Simulation summary

orthorhombic ordered MoZr0.5Ti0.5O4 [C222, orthorhombic] by PET-OMat-S (machine-learned potential) -> atomic volume 13.3 Å3/atom
CsCl-type LaHg [Pm-3m] by MACE-MPA-0 (machine-learned potential) -> atomic volume 30.1 Å3/atom; vs measured: volume = 28.25 Å³/atom (diffraction)